First-principles data

As measured, unstrained BiSbSe2Te (tetradymite solid solution, R-3m) has a band gap of 0.3 eV (77 K, scanning tunneling spectroscopy). When BiSbSe2Te [R3m] (-0.75% biaxial strain in the (0001) plane) is calculated with HSE06 hybrid DFT, the calculated lowest direct band-gap energy E_dir is 0.706 eV.

We ran DFT (PBE) on LiAg₃I₄ [C2/m] and found that its calculated lowest direct band-gap energy E_dir is 1.296 eV.